* W2TiMoS8 (P3m1), (0001) biaxial strain, ε = -1.6%: BEEF-vdW volume 19 Å³ per atom
* pyrite-type SnO2: SOGGA11 volume 11 Å³ per atom [expt.: SnO2 (P42/mnm): volume = 11.92 Å³/atom (diffraction)]
* CoNi5 (Cmmm): PET-OMat-S (machine-learned potential) volume 11 Å³ per atom
* Ba4PbSeI2 (P2/m), -3% biaxial strain in the (001) plane: DFT (PBEsol) volume 40 Å³ per atom
* RhCuAl4 (C2/m): BEEF-vdW volume 14 Å³ per atom
* HfCuGe (P63/mmc): r2SCAN-L volume 16 Å³ per atom
* YNb2Ru3 (P4/mmm): DFT (PBEsol) volume 17 Å³ per atom
* hexagonal La2O3, uniaxial strain ε = +2% along [11-20]: DFT (PBEsol) volume 16 Å³ per atom [expt.: unstrained La2O3 (Ia-3): volume = 18.62 Å³/atom (diffraction)]